Computed values

CaCoTeO5 [C2/c] was studied in r2SCAN+U, where its mass that the first step gives off as O2 equals 2.4 %.
Co2PdTe2 [I4/mmm] was studied in DFT-r2SCAN, where its volume equals 18.6 Å³/atom.
As measured, In2Se3 (R-3m) has a volume of 27.85 Å³/atom (diffraction). Within r2SCAN+rVV10, In2Se3 [#11] (spin polarisation off) is found to have a volume of 28.0 Å³/atom.
Ba3Nb2Re2O12 [#224] was studied in DFT-HSE06, where its volume equals 13.5 Å³/atom.
Cu2CoScO5 [#33] was studied in r2SCAN+U, where its density equals 5.62 g/cm³ and its energy above competing phases equals 100 meV/atom.
Within DFT-r2SCAN, La2MnCo17Ge4Si4 [Fmmm] is found to have a volume of 12.9 Å³/atom.
an Au2ZnGa3(101) slab [#129] was studied in DFT-r2SCAN, where its surface energy equals 0.77 J/m2.
Mn4Rh2Cu2N [#139] was studied in DFT-r2SCAN, where its largest atomic moment equals 3.43 μB, its magnetisation equals 0.10 T, its size of the spin polarisation at Fermi level equals 23 % and its lead of parallel spins over the best other order equals -139 meV per magnetic atom.
Lu2In3P5 [#36] was studied in r2SCAN+rVV10, where its density equals 6.54 g/cm³, its energy above competing phases equals 260 meV/atom and its cohesive energy equals 4.16 eV/atom.
SrRu2SiBi2 [#129] was studied in DFT-r2SCAN, where its volume equals 22.3 Å³/atom.
Zn3PtO5 [P-1] was studied in DFT-r2SCAN, where its net magnetic moment equals 0.00 μB/atom.
(N3S4)(NO3) [#14] was studied in rev-vdW-DF2, where its formation energy equals 0.12 eV/atom.
Within r2SCAN+rVV10, a BaHgSnTe4(010) slab [#23] is found to have a surface energy of 0.31 J/m2.
ordered BaGe0.5Si0.5P2 [#134] was studied in DFT-r2SCAN, where its volume equals 33.9 Å³/atom.
Within DFT-r2SCAN, Ru3WO8 [#71] is found to have a largest atomic moment of 0.64 μB, a magnetisation of 0.00 T and a size of the spin polarisation at Fermi level of 0.00 %.
Within r2SCAN+rVV10, TiTa2O7 [#14] (spin polarisation off) is found to have a volume of 11.4 Å³/atom.